Within PBE0, 1T-TiSe$_2$ (space group P-3m1) is found to have a volume per atom of 24.4 Å^3/atom. In experiments on it, the volume is 21.60 Å³/atom (diffraction).
Within r²SCAN+D3, cubic BaSnO$_3$ (space group Pm-3m) is found to have an isotropic shear modulus of 105 GPa, an isotropic Young's modulus of 260 GPa, a ν$_{iso}$ of 0.234, a second-order elastic constant C$_{11}$ of 302 GPa, a second-order elastic constant C$_{12}$ of 92.9 GPa and a second-order elastic constant C$_{13}$ of 92.9 GPa. Experimentally, BaSnO3 (Pm-3m) has a shear modulus of 99.9 GPa (cubic, ceramic), a Young's modulus of 244 GPa (cubic, ceramic, 298 K, about 95% dense) and a Poisson's ratio of 0.22 (ceramic, 298 K, 95% dense, derived from measured E and G).
bromellite (BeO) was studied in r²SCAN+rVV10, where its isotropic shear modulus equals 167 GPa, its isotropic Young's modulus equals 403 GPa, its ν$_{iso}$ equals 0.205, its second-order elastic constant C$_{11}$ equals 466 GPa, its second-order elastic constant C$_{12}$ equals 128 GPa and its second-order elastic constant C$_{13}$ equals 88.9 GPa. In the lab, it shows a shear modulus of 161.8 GPa (bromellite, ultrasonic), a Young's modulus of 352 GPa (fibre, tensile modulus), a Poisson's ratio of 0.26 (ceramic, 99.5% BeO), a C11 of 460.6 GPa (wurtzite, single crystal, 298 K, adiabatic), a C12 of 126.5 GPa (wurtzite, single crystal, 298 K, adiabatic) and a C13 of 88.48 GPa (hexagonal, single crystal, 298 K).
Within CAM-B3LYP, 2H-MoSe$_2$ (geometry optimized at the r²SCAN+rVV10 level) is found to have a calculated minimum direct band gap of 4.08 eV. In the lab, MoSe2 (P63/mmc) shows a smallest direct gap of 1.47 eV (single crystal, optical absorption).
Within BLYP, Cu2CdSiS4 (space group Pmn21) is found to have a unit cell dimension a of 7.816 Å, a length of lattice vector b of 6.657 Å and a unit-cell edge length c of 6.410 Å. In experiments on it, a = 7.6, b = 6.48, c = 6.25 Å (diffraction, on the paper's own axes).
Within r²SCAN+D3, sulvanite (Cu$_3$VS$_4$) is found to have a volume per atom of 18.9 Å^3/atom. As measured, it has a volume of 19.59 Å³/atom (diffraction).
sillenite Bi$_{12}$GeO$_{20}$ was studied in r²SCAN+D4, where its unit cell dimension a equals 10.139 Å. Measurements on Bi12GeO20 (I23) find a = 10.146 Å (cubic, 298 K).
Within PET-OMATPES (a learned potential that was trained on r²SCAN), at its own relaxed structure and not DFT's, tetragonal CeC2 (space group I4/mmm) is found to have a volume per atom of 15.7 Å^3/atom. As measured, CeC2 (I4/mmm) has a volume of 16.21 Å³/atom (diffraction).
Within HSE, EuO (space group Fm-3m) is found to have a Debye temperature θ$_D$ of 351 K. Experiment gives it a Debye temperature of 353 K.
Within HSE, B1 HfC is found to have a volume per atom of 12.5 Å^3/atom.
tetragonal BiOCl (space group P4/nmm) was studied in HSEsol (remark: the highest polar mode's), where its frequency of the q = 0 transverse optical mode equals 504 cm-1.
Within G0W0 from r²SCAN, plus r²SCAN's shift by spin-orbit coupling, K$_3$Ta$_2$AsSe$_{11}$ (space group Cc) (geometry optimized at the r²SCAN+rVV10 level) is found to have a calculated minimum direct band gap of 2.33 eV.